First-principles data

According to PBE+U, EuNd$_2$Tl$_3$In$_2$ in Cmcm has a cell parameter a of 10.43 Å, a b-axis length of 8.437 Å and a cell parameter along the c axis of 10.67 Å.
According to GGA-PBE, KLiTe in P4/nmm (under biaxial strain of -2% in the (001) plane) has a cell parameter a of 4.747 Å, a cell parameter along the c axis of 7.906 Å, a density ρ of 3.237 g cm⁻³, an average nearest-neighbor distance of 3.079 Å, a smallest first-neighbour distance of potassium of 3.531 Å and a longest K bond length in the first coordination shell of 3.645 Å. In the lab, unstrained KLiTe (P4/nmm) shows a = 4.839 Å (Guinier X-ray powder diffraction).